Calculations on arsenopyrite-type rhodium diantimonide with r²SCAN yield a volume of 22.2 Å³ per atom. When it is measured, the volume is 21.58 Å³/atom (diffraction).

With r²SCAN+rVV10, we obtain for FePS3 [C2/m] a volume of 19.4 Å³ per atom. Measurements on it find a volume of 19.73 Å³/atom (diffraction).

With r²SCAN, we obtain for hexagonal barium titanium selenide a volume of 26.3 Å³ per atom.

Calculations on orthorhombic SmFe2SiC [Cmcm] with PBE yield a volume of 13.7 Å³ per atom.

Calculations on rhombohedral Zn3SeO6 [R3] with r²SCAN yield a volume of 10.0 Å³ per atom.

With r²SCAN, we obtain for orthorhombic IrZnGa [Pmmm] a volume of 17.0 Å³ per atom.

With r²SCAN, we obtain for monoclinic CuHgMn2O6 [C2/m] a volume of 14.4 Å³ per atom.

With r²SCAN+rVV10, we obtain for monoclinic KSc2InS4 [P2/m] a volume of 22.5 Å³ per atom.

Calculations on orthorhombic YPdIn [Pnma] with PBE yield a volume of 22.3 Å³ per atom.

Calculations on CsZnAs [Cmcm] with r²SCAN+rVV10 yield a volume of 35.9 Å³ per atom.

With r²SCAN+rVV10, we obtain for K2HfS3 [Cmc21] a volume of 28.1 Å³ per atom.

With r²SCAN+U, we obtain for orthorhombic FeGe3O8 [Cmmm] a volume of 9.2 Å³ per atom.

Calculations on monoclinic BaMnO2 [C2/c] with r²SCAN+U yield a volume of 17.2 Å³ per atom.

With r²SCAN+rVV10, we obtain for trigonal CuNb2Se4 [P3m1] a volume of 20.3 Å³ per atom.

With r²SCAN+rVV10, we obtain for Ti2InC [P63/mmc] a volume of 14.9 Å³ per atom.

Calculations on tetragonal K2BN2 [I4/mmm] with r²SCAN yield a volume of 19.2 Å³ per atom.